Simulation summary

Compound, Space group, Case, Functional, Remark, Result, experimental value
magnesium silver antimonide, I4̄c2, -, HSE06, -, theoretical widest DOS gap near the Fermi level E_F 0.285 eV; theoretical electronic gap between occupied and empty levels 0.285 eV, band gap = 0.16 eV (estimate from experiment)
Ba3InS4Cl, I4/mcm, -, HSE06, -, theoretical widest DOS gap near the Fermi level E_F 3.899 eV; theoretical electronic gap between occupied and empty levels 3.899 eV, -
GaIn₅Se₅Te, P3m1, -, DD-r²SCANH, -, theoretical widest DOS gap near the Fermi level E_F 1.127 eV; theoretical electronic gap between occupied and empty levels 1.127 eV, -
ilmenite-type cadmium metastannate, -, -, HSE06, -, theoretical widest DOS gap near the Fermi level E_F 2.838 eV; theoretical electronic gap between occupied and empty levels 2.838 eV, band gap = 3.07 eV (ilmenite)
AgTaCl6, R-3, "neutral Cl interstitial, 32-atom cell", HSE06, -, theoretical widest DOS gap near the Fermi level E_F 1.731 eV; theoretical electronic gap between occupied and empty levels 0.864 eV; net spin magnetisation per cell 1 Bohr magnetons; highest spin magnetic moment among all atomic sites 0.190 Bohr magnetons, -
cubic rubidium hexafluorotitanate, -, "substitutional sulfur impurity at the fluorine site, 1 in 24", HISS, doubtful, theoretical widest DOS gap near the Fermi level E_F 3.171 eV, -
MgMnCo3O8, C2, -, PBEsol0, doubtful, theoretical widest DOS gap near the Fermi level E_F 2.873 eV, -
rutile titanium dioxide, P4₂/mnm, "substitutional iridium impurity at the titanium site, 1 in 8", PBEsol, -, theoretical widest DOS gap near the Fermi level E_F 0.410 eV; theoretical electronic gap between occupied and empty levels 0.000 eV, "undoped TiO2 (rutile, P42/mnm): band gap = 3.02 eV (direct)"
CsLiMnTe₂, I4̄m2, -, DD-r²SCANH, not the ground state, theoretical widest DOS gap near the Fermi level E_F 2.898 eV; theoretical electronic gap between occupied and empty levels 2.898 eV; highest spin magnetic moment among all atomic sites 4.503 Bohr magnetons, -
AlLuNb₂O₈, P1, "substitutional tantalum impurity at the niobium site (6-fold site), 1 in 6", HSE06, -, theoretical widest DOS gap near the Fermi level E_F 4.910 eV; theoretical electronic gap between occupied and empty levels 4.910 eV, -
Al₂Ga₅InN₈, P4̄m2, "substitutional oxygen impurity at the nitrogen site (next to 1 Al and 3 Ga), 1 in 16", HSE06, -, theoretical widest DOS gap near the Fermi level E_F 2.764 eV; theoretical electronic gap between occupied and empty levels 0.000 eV, -
HfPt₂S₃Se₃, -, "substitutional arsenic impurity at the sulfur site (site 2 of 3) in a sheet, 1 in 9", r²SCAN+rVV10, -, theoretical widest DOS gap near the Fermi level E_F 1.189 eV; theoretical electronic gap between occupied and empty levels 0.000 eV, -